Calculated properties

K$_2$S$_2$O$_5$ (P2$_1$/m) was studied in PET-MAD-S 1.6+D3(BJ) (machine-learned potential), where its volume per atom equals 17.0 Å^3/atom. When it is measured, the volume is 17.50 Å³/atom (diffraction).

Within DD-RSH-CAM, LaHgAsO (P4/nmm) is found to have a calculated lowest direct band-gap energy E$_{dir}$ of 0.981 eV.

Within MS-PBEl, V3C4 (Immm) is found to have a calculated band-gap energy of 0.00 eV.

Within optPBE-vdW, HfTiAu$_2$ (P4mm) (-2.25% equibiaxial strain in (001)) (remark: without LO-TO splitting) is found to have a highest phonon wavenumber at q = 0 (without LO–TO splitting) of 244 1/cm.

Within HSE06+D3(BJ), LiS8 (C2/m) is found to have a volume per atom of 19.5 Å^3/atom.

Within DFT (PBEsol), Ba2HfS4 (I4/mmm) is found to have a Voigt–Reuss–Hill shear modulus of 32.48 GPa, an E$_{VRH}$ of 83.29 GPa, a second-order elastic constant C$_{11}$ of 137.4 GPa, a second-order elastic constant C$_{12}$ of 24.74 GPa and a second-order elastic constant C$_{13}$ of 31.86 GPa.

Within MS2, Pd$_2$GaSi (P4/mmm) (remark: doubtful: it includes the strain energy of another functional's geometry) is found to have a ΔH$_f$ of -0.43 eV per atom.

Within DFT (r2SCAN), Ba$_4$HfGe$_3$O$_{12}$ (P4/mmm) is found to have a Voigt–Reuss–Hill shear modulus of 115.1 GPa, an E$_{VRH}$ of 281.7 GPa, a ν$_H$ of 0.224, a longitudinal wave velocity of the polycrystalline aggregate of 6.567 km s⁻¹ and a polycrystalline shear wave velocity of 3.918 km s⁻¹.

PtAl5 (P-3m1) was studied in vdW-DF-cx (remark: without LO-TO splitting), where its highest phonon wavenumber at q = 0 (without LO–TO splitting) equals 356 1/cm.

Within DFT (PBEsol), Pd$_2$Cd$_3$ (P-3m1) (remark: without LO-TO splitting) is found to have a highest phonon wavenumber at q = 0 (without LO–TO splitting) of 185 1/cm.

NaSbSe3 (C2/m) (on the lattice of NaPSe3) was studied in HLE17, where its calculated lowest direct band-gap energy E$_{dir}$ equals 0.975 eV.

Within DFT (LDA), MgIn2Se4 (P-42m) is found to have a ΔH$_f$ of -0.71 eV per atom.

Within MACE-MPA-0 (machine-learned potential), La4Ni3PtSi4 (C2) is found to have a volume per atom of 21.0 Å^3/atom.

Within DFT (r2SCAN), Cu2Al2S2TeSe (P1) is found to have a one-third of the trace of the high-frequency dielectric tensor of 6.979 and a long-wavelength index of refraction (isotropic average) of 2.642.

Within r2SCAN0, InGa$_2$AlSbP$_3$ (Pm) (remark: doubtful: it includes the strain energy of another functional's geometry) is found to have an energy relative to the composition-weighted average of Ga$_3$AlSbP$_3$ and In$_3$AlSbP$_3$ in their Pm forms of -7.531 meV atom⁻¹.

La$_6$LuScO$_2$ (Fm-3m) was studied in hybrid DFT (HSE06), where its lowest ω$_{opt}$(Γ) (< 0 if imaginary) equals 46.66 1/cm.

Sc3Ni2Zn (P4/mmm) was studied in DFT (PBEsol), where its density equals 5.463 g cm⁻³, its mean nearest-neighbour distance equals 2.733 Å, its unit-cell edge length a equals 3.181 Å, its unit-cell parameter c equals 9.540 Å and its average nearest-neighbor distance at the 8-coordinate Ni site equals 2.718 Å.

Co$_2$NiAl (P4/mmm) (under 6 GPa pressure) was studied in revTPSS, where its total magnetic moment per atom equals 0.73 μ_B/atom.

Ga$_2$Al$_4$P$_5$As (P3m1) was studied in SevenNet-0 (machine-learned potential), where its ΔH$_f$ equals -0.55 eV per atom.

KAg$_3$TiSe$_4$ (P-43m) was studied in GW (G0W0@HSE06), where its calculated band-gap energy equals 2.49 eV.

As$_2$Se$_3$ (P-3m1) (+1.6% equibiaxial strain in (0001)) was studied in rVV10, where its E(ε) − E(0) equals 4.105 meV atom⁻¹ and its avg. in-plane stress (+ = tension) equals 1.630 GPa.

Within hybrid DFT (HSE06), MgWSe4 (C2/c) is found to have a calculated band-gap energy of 0.59 eV.

ZrSn2Se4Te2 (P3m1) (+0.75% biaxial strain in the (0001) plane) was studied in rVV10, where its mean density of states in a window of roughly ±0.2 eV centred on E$_F$ equals 0.234 states/eV per atom, its E(ε) − E(0) equals 0.790 meV atom⁻¹ and its avg. in-plane stress (+ = tension) equals 0.619 GPa.

Within hybrid DFT (HSE06), AlB2-type YB$_2$ (P6/mmm) is found to have a volume per atom of 12.0 Å^3/atom. Experimentally, YB2 (P6/mmm) has a volume of 11.98 Å³/atom (diffraction).